Calculated properties

compound  space group  case  method  remark  result  measured
rocksalt europium monoxide  -  -  r2SCAN, Reuss's bound at 300 K  -  incompressibility 99 GPa  bulk modulus 107 GPa
Ba$_3$Bi$_2$TeO$_9$  P-3c1  -  revPBE+D3  -  E$_{form}$ -1.94 eV per atom  -
Zr$_2$Ag intermetallic  I4/mmm  -  rev-vdW-DF2  -  E$_{form}$ -0.13 eV per atom  -
alpha-chromia  -  -  r2SCAN+U, with HSE06's ε∞  the highest polar mode's  zone-center TO phonon frequency 614 cm^-1  -
Ba$_3$GeS$_5$  Pnma  -  PBE+D3  -  cell length a 11.919 Å; lattice constant b 9.538 Å; length of lattice vector c 8.577 Å  a = 12.053, b = 9.55, c = 8.598 Å (296 K, diffraction, on the paper's own axes)
Pb3Bi(PO4)3  Cc  -  r2SCAN+rVV10  -  E$_{form}$ -2.12 eV per atom  -
gahnite (zinc aluminate)  -  -  BLYP  -  cell length a 8.230 Å  a = 8.08 Å (spinel)
orthorhombic silicon disulfide  Ibam  -  LAK  -  E$_{form}$ -0.76 eV per atom  formation enthalpy -250 kJ/mol, or -0.88 eV/atom (298 K, thermochemical tables)
CTGS (CTGS)  -  -  r2SCAN+D3  -  incompressibility 116 GPa  -
BaMn2Sb2  I4/mmm  -  r2SCAN, corrected for spin-orbit coupling  -  computed band gap 0.47 eV  band gap 0.41 eV (tetragonal ThCr2Si2-type, four-probe electrical resistivity)
EuIrGe3  I4mm  -  LAK  -  volume per atom 20.3 Å^3/atom  -
tungsten tetraboride (WB$_4$)  P6$_3$/mmc  -  vdW-DF-cx  -  isotropic modulus of rigidity 214 GPa; tensile modulus (isotropic) 518 GPa; isotropic transverse contraction ratio 0.211; stiffness matrix element C11 559 GPa; stiffness matrix element C12 124 GPa; stiffness matrix element C13 105 GPa  -
SbSeI  Pnma  -  r2SCAN+D4  without LO-TO splitting  maximum zone-center phonon frequency (no LO-TO splitting) 221 cm^-1  SbSeI (Pnma): highest zone-centre phonon 207 cm⁻¹ (film, Raman)
cubic perovskite strontium titanate  -  -  AM05  -  isotropic modulus of rigidity 116 GPa; tensile modulus (isotropic) 287 GPa; isotropic transverse contraction ratio 0.236; stiffness matrix element C11 340 GPa; stiffness matrix element C12 102 GPa; stiffness matrix element C13 102 GPa  shear modulus 115 GPa, Young's modulus 285 GPa, Poisson's ratio 0.23, C11 318.1 GPa (cubic, single crystal), C12 102.5 GPa (cubic, single crystal)
Na$_2$CdGe$_2$Se$_6$  Cc  -  r2SCANh  -  E$_{form}$ -0.75 eV per atom  -
CaZn$_2$ intermetallic  Imma  -  RPBE  -  E$_{form}$ -0.29 eV per atom  formation enthalpy -22.5 kcal/mol (298 K)
D03-ordered triiron aluminide  -  -  rVV10  -  Fe spin moment 2.34 μB  ordered moment 2.14 μB (for Fe, Fe I site)
indium hydroxide (In(OH)$_3$)  R-3  -  revPBE  -  E$_{form}$ -1.11 eV per atom  In(OH)3 (Im-3): formation enthalpy -895 kJ/mol (298 K)
tungsten tetrachloride (WCl$_4$)  C2/m  -  MACE-MPA-0 (a learned potential that was trained on PBE), at its own relaxed structure and not DFT's  in space group Immm  volume per atom 28.8 Å^3/atom  -
Bi$_4$GeTe$_7$  P-3m1  based on the r²SCAN-rVV10 crystal structure  r2SCAN0  -  computed band gap 1.61 eV  band gap 0.21 eV (electrical resistivity)
ZnIn2Te4  I-4  on the r2SCAN+rVV10 structure  HSE06  -  computed band gap 1.73 eV  band gap 1.4 eV (roughly, a direct gap, at an unstated temperature, by optical absorption)
skutterudite LaOs$_4$Sb$_{12}$  -  -  r2SCAN+rVV10  -  E$_{form}$ -0.26 eV per atom  -
wulfenite (lead molybdate)  I4$_1$/a  -  MS2  -  stiffness matrix element C33 97.2 GPa; stiffness matrix element C44 25.7 GPa; stiffness matrix element C66 39.5 GPa  C33 92 GPa (wulfenite, 298 K), C44 26.7 GPa (experiment of Coquin 1971), C66 35.4 GPa (single crystal, 293 K)
buetschliite (K$_2$Ca(CO$_3$)$_2$)  -  -  r2SCAN  -  energy of cohesion 5.45 eV per atom  -
cadmium chloride (CdCl$_2$)  R-3m  -  r2SCAN+rVV10  the highest polar mode's  zone-center TO phonon frequency 207 cm^-1  -
BaZnOS  Cmcm  -  vdW-DF2  -  volume per atom 21.3 Å^3/atom  volume 19.47 Å³/atom (240 K, diffraction)
C15 ScAl$_2$  -  -  HSE06+D3  -  cell length a 7.443 Å  a = 7.58 Å (powder XRD)
mercury telluride (HgTe)  F-43m  -  r2SCAN  -  incompressibility 40 GPa  bulk modulus 42.3 GPa
cubic Laves phase GdAl$_2$  -  -  optB88-vdW  -  cell length a 7.907 Å  a = 7.9 Å (Cu2Mg type)
cubic strontium fluoride  -  -  OFR2  without LO-TO splitting  maximum zone-center phonon frequency (no LO-TO splitting) 284 cm^-1  highest zone-centre phonon 383 cm⁻¹ (fluorite, 300 K)
wolframite-type magnesium tungstate  -  -  PBE  -  E$_{form}$ -2.43 eV per atom  formation enthalpy -1516 kJ/mol (298 K)
Rb(H2SeO3)(HSeO3)  P212121  -  r2SCAN+rVV10  -  cell length a 5.874 Å; lattice constant b 6.111 Å; length of lattice vector c 17.658 Å  a = 5.899, b = 6.243, c = 17.909 Å (diffraction, on the paper's own axes)